DFT results

LDA run on triclinic Si₂₄H₅₆BiI₉N₄ (P1̄, #2) (remark: doubtful: it includes the strain energy of another functional's geometry) finished: enthalpy of formation = -0.19 eV atom⁻¹
MACE-MPA-0 (machine-learned potential) run on trigonal SrMg₂Sb₂O₈ (P3̄, #147) finished: enthalpy of formation = -2.13 eV atom⁻¹
r2SCAN run on cubic Ru₇Cu (Fm3̄m, #225) finished: enthalpy of formation = 0.26 eV atom⁻¹
MACE-MPA-0 (machine-learned potential) run on MnCo3Al2Ga2 (P4/mmm), P4/mmm order with 8% unlike pairs finished: enthalpy of formation = -0.39 eV atom⁻¹
r2SCAN run on rhombohedral Mg₄Au₃Al (R3̄m, #166) finished: enthalpy of formation = -0.47 eV atom⁻¹
r2SCAN+rVV10 run on tetragonal Ti₅CoZn₄ (P4/mmm, #123) finished: enthalpy of formation = -0.23 eV atom⁻¹
PBEsol run on tetragonal LuPd₅Al₂ (I4/mmm, #139) finished: enthalpy of formation = -0.96 eV atom⁻¹
vdW-DF2 run on cubic MgLaYAl (P4̄3m, #215) finished: enthalpy of formation = -0.28 eV atom⁻¹
r2SCAN run on orthorhombic Pd₄SiGe₃ (Pmm2, #25) finished: enthalpy of formation = 0.37 eV atom⁻¹
PET-MAD-S 1.6 (machine-learned potential) run on rhombohedral NbSi₇C₃Ge₅ (R3m, #160) finished: enthalpy of formation = 0.30 eV atom⁻¹
PET-OMAD-S (machine-learned potential) run on trigonal In₂AlN₂P (P3m1, #156) finished: enthalpy of formation = -0.24 eV atom⁻¹
PET-OMat-S (machine-learned potential) run on orthorhombic RuPt (Pmma, #51) finished: enthalpy of formation = 0.10 eV atom⁻¹
PBEsol run on monoclinic ThSnSe₃ (P2₁/m, #11) finished: enthalpy of formation = -1.20 eV atom⁻¹
LDA run on monoclinic MgNi₂Cl₆ (C2/m, #12) (remark: doubtful: it includes the strain energy of another functional's geometry) finished: enthalpy of formation = -1.28 eV atom⁻¹
LDA run on rhombohedral SrOsF₆ (R3̄m, #166) (remark: doubtful: it includes the strain energy of another functional's geometry) finished: enthalpy of formation = -2.67 eV atom⁻¹
PBEsol run on Mn2HfTeO8 (Cmmm) finished: enthalpy of formation = -1.96 eV atom⁻¹
LAK run on orthorhombic In₄AlP₂Sb₃ (Imm2, #44) (remark: doubtful: it includes the strain energy of another functional's geometry) finished: enthalpy of formation = -0.31 eV atom⁻¹
r2SCAN run on orthorhombic Re₃Fe₃Ga₂ (Pmmm, #47) (remark: doubtful: it includes the strain energy of another functional's geometry) finished: enthalpy of formation = 0.12 eV atom⁻¹
r2SCAN run on trigonal BaFePtO₆ (P3̄1c, #163) finished: enthalpy of formation = -1.43 eV atom⁻¹
PBEsol run on Y2NbVO8 (I-4m2) finished: enthalpy of formation = -3.11 eV atom⁻¹
r2SCAN run on cubic CrZn₃Se₄ (P4̄3m, #215), spins ferromagnetic (remark: doubtful: it includes the strain energy of another functional's geometry) finished: enthalpy of formation = -0.60 eV atom⁻¹
MS-PBEl run on cubic MgYCu₄ (F4̄3m, #216) finished: enthalpy of formation = -0.25 eV atom⁻¹
SevenNet-0 (machine-learned potential) run on monoclinic RbCoSe₂ (C2/c, #15) finished: enthalpy of formation = -0.62 eV atom⁻¹
OFR2 run on L12 AuCu₃ finished: enthalpy of formation = -0.04 eV atom⁻¹ [experiment: formation enthalpy -29 kJ/mol (320 K)]